Formula & Symmetry & System & Theory & Remark & Result & experiment \\
\hline
HfTe2 & - & sheet, +1% biaxial strain in its plane & PET-OMat-S (machine-learned potential) & without LO-TO splitting & top optical phonon 166 cm⁻¹ & - \\
MgGd & Pm3̄m, #221 & in the MgSc lattice & DFT-PBEsol & - & density of states within about 0.2 eV of the Fermi level 0.987 states/eV per atom; mean Fermi velocity 3.160 10⁵ m/s; spin polarisation near the Fermi level -17.28 %; shear modulus (Hill average) 27.44 GPa; Young's modulus (Hill average) 72.90 GPa; elastic constant C11 79.70 GPa & - \\
Rb₃Cr₅O₉ & P31m, #157 & - & PBE+U & - & energy of formation -1.72 eV per atom & - \\
Sb₂Te₃ & - & 2D sheet, biaxial strain ε∥ = +1% & DFT (r2SCAN) & - & energy relative to the unstrained cell 1.244 meV/atom; mean in-plane stress, positive in tension 0.807 N/m & - \\
B-Ta₂O₅ & - & +4.5% [001]/[010] shear strain & DFT (r2SCAN) & doubtful & mean electron mass 1.25 electron masses & - \\
Bi₂Te₂Se & - & 2D sheet & DFT (LDA) & - & hole mass (harmonic mean over directions) 0.496 m_e & - \\
cubic perovskite RbZnF₃ & Pm3̄m, #221 & - & DFT-PBEsol & - & static permittivity 8.5 & - \\
InGaScAlO₆ & R3, #146 & +0.5% uniaxial strain parallel to [0001] & DFT-PBEsol & - & mean electron mass 0.35 electron masses & - \\
Al₂BN₃ & - & 2D sheet, biaxial strain ε∥ = -2% & DFT-PBEsol & - & calculated band gap 3.42 eV & - \\
zinc blende AlN & - & +0.8% uniaxial strain parallel to [111] & PBE0 & - & calculated smallest direct gap 6.362 eV & AlN (F-43m): smallest direct gap = 5.93 eV (film, spectroscopic ellipsometry) \\
BiSbSe₃ & Pnma, #62 & - & DFT-PBEsol & - & energy of formation -0.31 eV per atom & - \\
Ba2CdHgS4 & Pmn21 & - & TPSS & doubtful: it includes the strain energy of another functional's geometry & energy of formation -1.28 eV per atom & - \\
Ge2InBiTe5 & P-3m1 & - & DFT (LDA) & doubtful: it includes the strain energy of another functional's geometry & energy of formation -0.13 eV per atom & - \\
Tl₂CdSe₂O₆ & R3̄m, #166 & in the K₂CdSe₂O₆ lattice & revTPSS & doubtful & mean electron mass 0.67 electron masses & - \\
ZrTiSi₄ & F222, #22 & external pressure of 2.5 GPa & DFT-PBEsol & - & density of states within about 0.2 eV of the Fermi level 0.358 states/eV per atom & - \\
Mg2Ge2N3Cl3 & R3 & - & PBEsol+D3 & doubtful: it includes the strain energy of another functional's geometry & energy of formation -0.89 eV per atom & - \\
Nb₈AsP₇ & C2, #5 & - & PET-MAD-S 1.6 (machine-learned potential) & - & shear modulus (Hill average) 98.41 GPa; Young's modulus (Hill average) 247.0 GPa & - \\
PbSiP2 & R3m & - & GLLB-SC & doubtful & hole mass (harmonic mean over directions) 0.480 m_e & - \\
InAlO3 & R32 & - & DFT-PBE & - & lowest optical phonon at the zone centre (negative if imaginary) 142.8 cm⁻¹; mean electronic relative permittivity 4.165; long-wavelength refractive index (mean over directions) 2.041; birefringence (extraordinary less ordinary index) -0.076 & - \\
Nb & - & external pressure of 12 GPa & GFN1-xTB (tight binding) & - & volume 17.5 Å³ per atom & Nb (Im-3m) at ambient pressure: volume = 18.07 Å³/atom (diffraction) \\
Fe₃Co₂Pt & P2/m, #10 & - & DFT-PBEsol & - & net moment 1.97 μB per atom & - \\
Pt₂CuAl₆ & P3̄m1, #164 & external pressure of 4 GPa & DFT (LDA) & - & density of states within about 0.2 eV of the Fermi level 0.334 states/eV per atom & - \\
beta-GaN & - & - & GW (G₀W₀@LDA) & - & calculated band gap 3.04 eV & band gap = 3.3 eV (zincblende, 0 K, direct) \\
Se & C2/m, #12 & - & DFT-PBE & - & density 5.664 g/cm³; mean distance to the nearest neighbour 2.676 Å; lattice constant a 6.940 Å; lattice constant b 3.869 Å; β of the conventional cell 91.87 °; mean distance from the Se site to its 6 nearest neighbours 2.864 Å & Se (granular): density = 4.8 g/cm³ \\
SrLa₂P₂Cl₂ & Cc, #9 & - & PET-MAD-S 1.6 (machine-learned potential) & - & bulk modulus 41 GPa & - \\
Si₂GeC & P4̄m2, #115 & - & DFT-PBEsol & - & energy of formation 0.29 eV per atom & - \\
Ag2ReMoO6 & R-3 & - & PBEsol+U & - & density of states within about 0.2 eV of the Fermi level 0.285 states/eV per atom & - \\
zinc blende BP & - & uniaxially strained by -4.5% along [111], zero transverse strain & DFT-PBEsol & - & static permittivity 9.6 & unstrained BP (cubic, F-43m): static permittivity = 11 (298 K) \\
HfNiGeSi & Pm, #6 & in the TiNiGeSi lattice & DFT-PBE & - & calculated band gap 0.00 eV & - \\
Cs₂Pb₂Cl₃Br₃ & P4mm, #99 & external pressure of 0.5 GPa & DFT-PBEsol & - & calculated smallest direct gap 1.859 eV & CsPbBr1.5Cl1.5 (alloy, Pnma) at ambient pressure: band gap = 2.6 eV (diffuse reflectance) \\
double perovskite Cs₂NaYF₆ & - & - & DFT-PBEsol & - & mean electron mass 0.45 electron masses & - \\
Co₂Pt₂SiGe & P6̄m2, #187 & - & DFT (LDA) & doubtful: it includes the strain energy of another functional's geometry & energy of formation -0.27 eV per atom & - \\